Simulation summary

| compound | symmetry | system | theory | average volume per atom [Å^3/atom] | measured |
|---|---|---|---|---|---|
| LaRh3B | Pm-3m | - | r²SCAN | 15 | volume 15.27 Å³/atom (diffraction) |
| Ge6XeO12 | I-43m | - | r²SCAN | 19 | - |
| Sr3Be4N4Te | P4/nbm | - | r²SCAN | 15 | - |
| ThBi | Pm-3m | - | PBE | 31 | - |
| Rb3Au3Sb2 | R-3m | - | r2SCAN+rVV10 | 32 | volume 32.49 Å³/atom (diffraction) |
| LiRe2Al3 | P4/mmm | - | r2SCAN+rVV10 | 14 | - |
| Ca2IrTaO6 | R-3 | - | r²SCAN | 12 | - |
| ThCoGa4 | Cmcm | - | r2SCAN+rVV10 | 17 | - |
| LaCoSi3 | I4mm | - | r²SCAN | 17 | - |
| LaCuAsP | P4/nmm | - | PBEsol | 19 | - |
| Pb2ScTaO6 (lead scandium tantalate) | R3 | - | HSE06 | 14 | - |
| MgGaIO6 | P312 | - | r2SCAN+rVV10 | 10 | - |
| La2MoO6 | I-42m | - | r2SCAN+U | 17 | volume 14.85 Å³/atom (diffraction) |
| K3WP3 | Pnma | - | r2SCAN+rVV10 | 29 | - |
| WPt2 | P63/mmc | NM calculation | r²SCAN | 15 | - |
| Au3NbSe4 | P-43m | - | r2SCAN+rVV10 | 27 | - |
| rhombohedral barium titanate | - | - | r²SCAN | 13 | volume 12.84 Å³/atom (diffraction) |
| TiMoB4 | Immm | - | r²SCAN | 9 | - |
| BaLaNi2N2 | Pmn21 | - | r²SCAN | 18 | - |
| BaRh2Ge2 | I4/mmm | - | r²SCAN | 21 | - |
| GdCu2 | P6/mmm | - | r²SCAN | 19 | - |
| Sr2Mg2CuP3 | P63/mmc | - | r2SCAN+rVV10 | 22 | - |
| BaLuPt2 | Pmn21 | - | r²SCAN | 25 | - |
| BiThO | P4/nmm | NM calculation | r²SCAN | 23 | - |